Simulation summary

Compound; Symmetry; System; experimental value; Functional; Remark; Result
CrB-type VB; -; -; volume 9.16 Å³/atom (295 K, diffraction); LDA; -; volume 8.7 Å³ per atom
BaPbHf2O6; Cm; -; -; GGA-PBEsol; doubtful; hole mass (harmonic mean over directions) 4.269 m_e
Cu2WBr6; R-3; -; -; HSE; -; magnetic moment 0.22 μB per atom
spinel CdRh2O4; -; -; -; GGA-PBEsol; -; volume 12.0 Å³ per atom
Ti2VGe6; C222; -; -; GGA-PBEsol; -; "lowest optical phonon at the zone centre (negative if imaginary) 99.85 cm⁻¹; electron-phonon coupling constant λ 0.261; electrons' mean free path at 300 K 9.417 nm"
Hf2RhAu3; P4mm; -; -; HISS; -; volume 17.7 Å³ per atom
CsNaSe; P4/nmm; -; -; GAM; -; "lowest optical phonon at the zone centre (negative if imaginary) 43.72 cm⁻¹; mean electronic relative permittivity 4.010; long-wavelength refractive index (mean over directions) 2.003; birefringence (extraordinary less ordinary index) -0.010"
Sc3Y2N5; I4/mmm; -; -; GGA-PBEsol; -; bulk modulus 189 GPa
Ti2Ru6B; Fm-3m; -; -; GGA-PBEsol; -; "Poisson's ratio (Hill average) 0.318; longitudinal speed of sound in a polycrystal 6.516 km/s; transverse speed of sound in a polycrystal 3.366 km/s; elastic Debye temperature 474.6 K"
Mg2NbAg3; P4/mmm; on the lattice of Mg2NbPd3; -; AM05; -; theoretical band gap 0.00 eV
Ba3NiO4; R-3c; -2.4% uniaxial strain along [11-20]; -; HSE; -; theoretical band gap 3.48 eV
hcp Ru; P63/mmc; -1% uniaxial strain along [1-100]; -; r²SCAN; -; "density of states within about 0.2 eV of the Fermi level 0.771 states/eV per atom; mean Fermi velocity 6.801 10⁵ m/s; energy relative to the unstrained cell 2.116 meV/atom; uniaxial stress, positive in tension -5.394 GPa"
Mg3TiRh4; R-3m; -; -; PET-MAD-S 1.6 (machine-learned potential); -; formation energy -0.71 eV per atom
GeSn5C2; R3m; -; -; HSE; -; formation energy 0.60 eV per atom
BaCu4P2; R-3m; -; -; GGA-PBEsol; -; "elastic constant C33 158.1 GPa; elastic constant C44 34.68 GPa; Poisson's ratio (Hill average) 0.369; longitudinal speed of sound in a polycrystal 4.535 km/s; transverse speed of sound in a polycrystal 2.066 km/s; elastic Debye temperature 274.6 K"
Hf3TiSn8; P422; -; -; PET-OMat-S (machine-learned potential); doubtful: the cell and its end members may not have kept one structure; energy of mixing from HfSn2 and TiSn2 in the I4/mcm structure 3.604 meV/atom
RhPt; R-3m; -; -; HSE; -; formation energy -0.02 eV per atom
HF; Cmc21; at 1 GPa; -; HSE06+BSE; -; "binding energy of the lowest direct exciton 2.384 eV; energy of the lowest bright exciton 8.537 eV; refractive index at 589 nm with excitons 1.365"
In3Ga2P2Sb3; C2; -; -; r2SCAN+D3(BJ); -; volume 28.1 Å³ per atom
Nb4SnC2P; P-6m2; -; -; r²SCAN; -; "resistivity from phonons at 300 K (in the basal plane) 21.36 μΩ cm; resistivity from phonons at 300 K (along c) 55.59 μΩ cm; electron-phonon coupling constant λ 0.554; electrons' mean free path at 300 K 4.968 nm"
AgAl2AsSe2; I-4m2; -; -; PET-OMAD-S (machine-learned potential); -; formation energy -0.50 eV per atom
RhSn2; Fm-3m; -; -; GGA-PBEsol; -; lowest optical phonon at the zone centre (negative if imaginary) 143.3 cm⁻¹
La2YScO8; Cm; -; -; GGA-PBEsol; -; volume 13.3 Å³ per atom
B3AlP3As; Amm2; at 4.5 GPa; -; GFN1-xTB (tight binding); without LO-TO splitting; highest zone-center phonon 725 cm⁻¹
Ga4AsP2Sb; I-4; -; -; PBEsol+D3(BJ); -; volume 22.4 Å³ per atom
LuIr; P63/mmc; +2.4% uniaxial strain along [0001]; -; r²SCAN; -; "lattice constant a 4.269 Å; lattice constant c 5.439 Å; density 14.21 g/cm³; mean distance to the nearest neighbour 2.767 Å; shortest distance from Ir to its first shell of neighbours 2.719 Å; longest distance from Ir to its first shell of neighbours 2.815 Å"
BaNiO2; Cmcm; +3.6% shear strain between [001] and [010]; -; LDA; -; "energy relative to the unstrained cell 1.337 meV/atom; shear stress 0.810 GPa"
AuBO2; Cc; -; -; M11; -; theoretical smallest direct gap 7.774 eV
WNi2; Immm; -1% biaxial strain in the (001) plane; -; SevenNet-0 (machine-learned potential); without LO-TO splitting; highest zone-center phonon 215 cm⁻¹
Mg2Cd2Hg2TeS5; C2; +3% uniaxial strain along [010], other dimensions held; -; HSE; -; "theoretical smallest direct gap 1.511 eV; energy relative to the unstrained cell 4.665 meV/atom; uniaxial stress, positive in tension 1.887 GPa"
CdSn2Se3; P-3m1; -; -; SCAN+rVV10; -; formation energy -0.43 eV per atom
BaLa2Se4; Fd-3m; -; -; GGA-PBEsol; -; bulk modulus 42 GPa